We ran HSE06 on WB2 [Cmmm] and found that its calculated E_g is 0.00 eV. In the lab, WB2 (P63/mmc) shows a band gap of 0 eV (metallic, no gap).